With DFT (r2SCAN), we obtain for a neutral B interstitial in LaPtAs (P63/mmc) (24-atom cell) a maximum atomic displacement in the host lattice of 0.595 Å.
With DFT (r2SCAN), we obtain for LaSc$_{2}$Ga$_{4}$(100) surface (Immm) (film 4.1 angstroms in thickness) an electronic DOS in a window of about ±0.2 eV centered on the Fermi energy of 1.263 states/eV per atom.
Calculations on Nb$_{2}$W$_{3}$Mo$_{4}$(10-10) surface (P-3m1) (film 7.7 angstroms in thickness) with mBEEF yield an electronic DOS in a window of about ±0.2 eV centered on the Fermi energy of 0.809 states/eV per atom.
With hybrid DFT (HSE06), we obtain for AgAlSTe (I2$_{1}$2$_{1}$2$_{1}$) a formation enthalpy of -0.66 eV atom⁻¹.
With DFT-PBEsol, we obtain for a neutral O vacancy (next to 4 Li and 2 Ru) in Li3RuO4 (P2/c) (32-atom cell) a M$_{tot}$ per cell of 0.000 μB and a highest spin moment of any atom of 1.395 μB.
With BLYP, we obtain for PdS(11-20) surface (P6$_{3}$/mmc) (film 10.8 angstroms in thickness) an electron work function of 4.90 eV.
Calculations on Fe$_{3}$Ni(0001) surface (R-3m) (film 6.5 angstroms in thickness) with DFT (LDA) yield an electron work function of 4.50 eV.
Calculations on La2Rh2Bi (P4/mbm) with WC (remark: doubtful) yield an electronic DOS in a window of about ±0.2 eV centered on the Fermi energy of 0.711 states/eV per atom.
With SCAN, we obtain for Ca$_{2}$H$_{3}$F (Pmc2$_{1}$) an average electron effective mass of 1.53 m₀.
With DFT (r2SCAN), we obtain for the (110) surface of Cs2Ni3S4 (Fmmm) (7.6 Å film) a mean distance to the closest neighbouring atom of 2.455 Å, a slab thickness d between the centres of the outermost atoms of 6.458 Å and a shortest nearest-neighbor distance of 2.076 Å.
Calculations on a neutral Ir antisite on the Ga site in Ir$_{2}$Zn$_{2}$Ga (P4/mbm) (periodic cell with 30 atoms) with r2SCAN+SOC yield an electronic DOS in a window of about ±0.4 eV centered on the Fermi energy of 0.324 states/eV per atom.
With DFT-PBEsol, we obtain for P-site Sn in Ag$_{3}$PSe$_{4}$ (P-43n) (substitution level 1/4) a substitution energy of -0.43 eV.
With EAM (force field), we obtain for CoPt$_{2}$Cu$_{4}$ (P1) a bulk modulus B$_{0}$ of 168 GPa.
With DFT (r2SCAN), we obtain for Au substituting for Cu in La2Cu2O5 (Pbam) (1 in 8) a substitution energy of 2.25 eV.
With TM, we obtain for Mg4RhNi (I422) (remark: doubtful: it includes the strain energy of another functional's geometry) a formation enthalpy of -0.19 eV atom⁻¹.
Calculations on a 2D slab of Ga$_{2}$S$_{2}$Te (R-3m) (1-layer) with r2SCAN-L yield a computed energy band gap of 0.00 eV.
Calculations on Rh2O3(II)-type Ga$_{2}$O$_{3}$(010) surface (film 7.5 angstroms in thickness) with HSEsol yield an electron affinity χ of 5.11 eV. When Ga2O3 (C2/m) is measured, the electron affinity is 4 eV (approximate).
Calculations on In2S5 (C2/m) with r2SCAN+D3(BJ) yield a volume of 23.6 Å^3/atom.
Calculations on FeSbSe(010) surface (P2$_{1}$/c) (film 9.0 angstroms in thickness) with r2SCAN+rVV10 yield a surface energy γ of 1.22 J/m2.
Calculations on In substituting for Al (7-fold site) in Mg2La3Al7 (R-3m) (1 in 28) with DFT (LDA) yield an electronic DOS in a window of about ±0.4 eV centered on the Fermi energy of 0.404 states/eV per atom.
Calculations on a neutral Ge vacancy defect (next to 1 Ge and 3 Si) in SnGeSi$_{4}$ (P3m1) (periodic cell with 36 atoms) with BEEF-vdW yield an electronic DOS in a window of about ±0.4 eV centered on the Fermi energy of 0.169 states/eV per atom.
With DFT (r2SCAN), we obtain for Hf$_{2}$MoSi$_{2}$(100) surface (P4/mbm) (film 6.6 angstroms in thickness) a surface energy γ of 2.71 J/m2.
With DFT (r2SCAN), we obtain for RbVO$_{3}$ (Pbcm) a computed energy band gap of 3.37 eV. Experiment gives RbVO3 (Pbcm) a band gap of 3.1 eV (powder, 295 K, diffuse reflectance).
Calculations on InSnI$_{3}$(110) surface (C2/m) (film 8.6 angstroms in thickness) with DFT (r2SCAN) yield an electron affinity χ of 3.40 eV.
Calculations on Ge-site S in GeAs$_{2}$Te$_{4}$ (R-3m) (substitution level 1/4) with DFT (LDA) yield a computed energy gap between occupied and unoccupied states of 0.000 eV.
With DFT (r2SCAN), we obtain for Sn substituting for Te in rock-salt PbTe (Fm-3m) (1 in 16) (remark: doubtful) a M$_{tot}$ per cell of 0.250 μB and a highest spin moment of any atom of 0.082 μB.
Calculations on a neutral Cs vacancy in CsGaBr4 (Pnma) (24-atom cell, from the pure elements) with BEEF-vdW (remark: doubtful: it includes the strain energy of another functional's geometry) yield a ΔE$_{f}$ of 5.23 eV.
With DFT-PBEsol, we obtain for a neutral Ar interstitial in Tl$_{2}$ZrSe$_{3}$ (P2$_{1}$/m) (pure-element reservoirs, 24-atom supercell) a ΔE$_{f}$ of 2.33 eV.
Calculations on a (010) film of YbF3 (about 10 Å thick, with H for the outermost F) with DFT-PBEsol yield an electron work function of 6.42 eV.
Calculations on Se-site P in Ag$_{3}$NO$_{3}$Se (R3c) (substitution level 1/4) with DFT (LDA) (remark: doubtful: it includes the strain energy of another functional's geometry) yield a substitution energy of -5.76 eV.
With hybrid DFT (HSE06), we obtain for Cd$_{2}$GeSe$_{4}$ (Fmm2) a computed energy band gap of 2.32 eV.
With rev-vdW-DF2, we obtain for HfPdAgAl(110) surface (F-43m) (film 9.1 angstroms in thickness) an electron work function of 4.32 eV.